Simulation summary

Formula & Symmetry & Case & lab value & Functional & Remark & Result \\
\hline
HfTaNbC$_3$ & P3m1, #156 & neutral interstitial O (O$_{i}$), 48 atoms/cell & - & optPBE-vdW & - & density of states within about 0.4 eV of the Fermi level 0.374 states/eV per atom \\
ordered CaAl$_{1.5}$Ga$_{2.5}$ & C222, #21 & - & - & PET-MAD-S 1.6 (machine-learned potential) & - & shear modulus (Hill average) 19.39 GPa; Young's modulus (Hill average) 52.42 GPa; highest zone-centre vibration of the computed cell 303.8 cm⁻¹; energy of mixing from CaAl4 and CaGa4 in the I4/mmm structure -63.05 meV/atom; Poisson's ratio (Hill average) 0.352; longitudinal speed of sound in a polycrystal 4.443 km/s \\
Sr$_2$Zn$_7$Al & P$\bar{4}$m2, #115 & neutral vacancy on the Zn sublattice (VZn) (site 4 of 5), 30 atoms/cell & - & r²SCAN+rVV10 & - & density of states within about 0.4 eV of the Fermi level 0.457 states/eV per atom \\
ZrSe2 & P-6m2 & sheet, 1 layer & ZrSe2 (P-3m1): ionisation energy 6.12 eV (single crystal, (001) face, photoemission) & HSE03 & - & ionization energy 6.83 eV \\
FeCo$_3$Pd$_2$(11$\bar{2}$0) & P3m1, #156 & 3.9 Å thick layer & - & PET-OMat-S (machine-learned potential) & - & surface energy 1.91 J/m² \\
GaAl$_3$P$_3$As & Amm2, #38 & neutral Ga-on-Al antisite (GaAl) (next to 1 As and 3 P), 32 atoms/cell & - & r2SCAN meta-GGA & - & mean outward shift of the defect site's first shell of neighbours 0.002 Å; largest shift of a host atom 0.007 Å \\
Ga$_3$PSb$_2$ & P3m1, #156 & neutral vacancy on the Ga sublattice (VGa) (next to 4 Sb), 24 atoms/cell & - & DFT (PBEsol) & - & mean outward shift of the defect site's first shell of neighbours -0.384 Å; largest shift of a host atom 0.398 Å \\
Hf2Ti3Rh & R-3m & Co substituting for Rh, 1 in 4 & - & DFT-LDA & doubtful: it includes the strain energy of another functional's geometry & substitution energy 0.86 eV \\
AgGeAsO$_5$ & C2/c, #15 & neutral vacancy on the As sublattice (VAs), relative to the pure elements, supercell of 32 atoms & - & MACE-MPA-0 (machine-learned potential) & - & formation energy 7.00 eV \\
Ca$_3$Mg$_7$Ag$_4$ & C2/m, #12 & - & - & DFT-LDA & - & density of states within about 0.4 eV of the Fermi level 0.533 states/eV per atom \\
Si$_3$Ge$_2$Sn(100) & I$\bar{4}$m2, #119 & d$_{slab}$ = 8.0 Å, hydrogen termination & - & HSE06 hybrid DFT & - & ionization energy 4.66 eV \\
PtNiPb$_2$O$_6$ & R3, #146 & neutral vacancy on the Pb sublattice (VPb) (site 1 of 2), relative to the pure elements, supercell of 40 atoms & - & HSE06 hybrid DFT & not the ground state; doubtful: it includes the strain energy of another functional's geometry & formation energy 4.07 eV \\
SiBiTe$_3$ & P$\bar{3}$1m, #162 & - & SiBiTe3 (R-3): band gap 0.25 eV (infrared absorption edge) & rVV10 & - & calculated band gap 0.48 eV \\
TaNb$_2$Ru$_5$(100) & Pbam, #55 & 8.1 Å thick layer & - & DFT (PBEsol) & - & surface energy 3.10 J/m² \\
SrPd$_2$Si$_2$ & - & (100) thin film, ~8 Å thick, outermost Pd replaced by Pt & - & DFT (PBEsol) & - & density of states within about 0.2 eV of the Fermi level 0.436 states/eV per atom \\
Cu$_4$Zn$_3$ & R$\bar{3}$, #148 & Ga incorporated on the Zn sublattice (GaZn), 1 in every 12 substituted & - & DFT (PBEsol) & - & substitution energy -0.13 eV \\